| Formula | Space group | Case | Functional | Result | measured |
|---|---|---|---|---|---|
| NiFe3Zr2 | Pmma | (112) face | DFT (r2SCAN) | surface energy 2.35 J/m² | - |
| Co2GeSe | Pmn21 | - | r2SCAN+rVV10 | site magnetic moment (max.) 1.08 μB; magnetization 0.00 T; magnitude of the spin polarisation P at the Fermi energy 0.00 %; energy change from FM to the most stable non-FM ordering -40 meV per magnetic atom | - |
| GaCa | Cmcm | - | DFT (r2SCAN) | mean formation energy of a set of vacancies 1.40 eV | - |
| ZrLu2O5 | Cmcm | - | DFT (r2SCAN) | total magnetic moment per atom 0.00 μ_B/atom | - |
| Mo6KS8 | R-3 | - | DFT (r2SCAN) | V/N 19.7 Å³/atom | - |
| AlFe2B2 | Pbam | - | DFT (r2SCAN) | site magnetic moment (max.) 1.58 μB; magnetization 0.78 T; magnitude of the spin polarisation P at the Fermi energy 73 %; energy change from FM to the most stable non-FM ordering 15 meV per magnetic atom | AlFe2B2 (Cmmm): net moment 0.48 μB/atom (at 2 K, by magnetometry, on a single crystal); AlFe2B2 (orthorhombic AlFe2B2 type, Cmmm): ordered moment 1.4 μB (for Fe, neutron powder diffraction) |
| ordered Mg0.2Cd0.8O | C2/m | - | hybrid DFT (HSE06) | calculated band-gap energy 1.49 eV | - |
| Gd2KH2S2 | R-3m | - | DFT (r2SCAN) | site magnetic moment (max.) 6.96 μB; magnetization 0.00 T; magnitude of the spin polarisation P at the Fermi energy 0.00 %; energy change from FM to the most stable non-FM ordering -7 meV per magnetic atom | - |
| YFe11Ga | P4/nmm | - | DFT (r2SCAN) | site magnetic moment (max.) 2.85 μB; magnetization 1.94 T; magnitude of the spin polarisation P at the Fermi energy 47 %; energy change from FM to the most stable non-FM ordering 46 meV per magnetic atom | - |
| CuBaTeF | P4/nmm | - | QSGW | calculated band-gap energy 2.58 eV | band gap 2.3 eV (298 K, bulk sample) |
| Th2Sr2GeSe3 | I4/mmm | - | DFT (r2SCAN) | D_calc 6.93 g/cm3; formation energy ΔE_cp relative to the most competing phases 128 meV/atom; E_coh 5.12 eV per atom; density of states at the Fermi level 0.39 per eV per atom | - |
| MgCu3 | R-3m | (10-11) surface | DFT (r2SCAN) | surface energy 1.38 J/m² | - |
| Zn4AsS2Br | I-4 | - | DFT (r2SCAN) | D_calc 4.55 g/cm3; formation energy ΔE_cp relative to the most competing phases 21 meV/atom; E_coh 2.72 eV per atom | - |
| ordered Sn1.5Ge1.5N4 | R-3m | - | DFT (r2SCAN) | calculated band-gap energy 1.33 eV | - |
| Ti7LiNaC6N2 | P3m1 | no spin | DFT (r2SCAN) | V/N 11.2 Å³/atom | - |
| FeS2C2N2 | C2/m | - | r2SCAN+rVV10 | shear elastic modulus 13 GPa; E-modulus 34 GPa | - |
| CuSe2 | Pa-3 | (100) surface | the study of adsorption in BEEF-vdW (on RPBE's structures) | BEEF-vdW ensemble spread of the O* binding energy 0.18 eV; standard deviation σ_BEEF of the binding energy of adsorbed OOH 0.36 eV; BEEF-vdW ensemble uncertainty in the adsorption energy difference between O and OOH 0.25 eV | - |
| norbergite-type Fe3BO6 | - | (121) face, on: cation | r2SCAN+U | E_ads (NH3, metal/metalloid ion site) -1.48 eV | - |
| SnPbZr3C2 | P2/m | - | DFT (r2SCAN) | shear elastic modulus 71.8 GPa; E-modulus 180 GPa | - |
| Sn5Cu3Pt2Hf2Sc3 | C2 | - | DFT (r2SCAN) | E_form -0.77 eV per atom | - |
| NiMgO3 | R-3 | (0001) face, atoms: relaxed in HSE06 | r2SCAN+rVV10 | semilocal ionization energy 8.17 eV; electron affinity (semilocal DFT) 6.54 eV | - |
| Si5Se | Cmcm | - | r2SCAN+rVV10 | total magnetic moment per atom 0.00 μ_B/atom | - |
| Na2InGaGe4N8 | P-4 | - | r2SCAN+rVV10 | total magnetic moment per atom 0.00 μ_B/atom | - |
| B2 RbF | - | - | DD-r2SCANH with spin-orbit coupling | calculated band-gap energy 11.83 eV | RbF (phase not stated): band gap 10.3 eV (single crystal, direct) |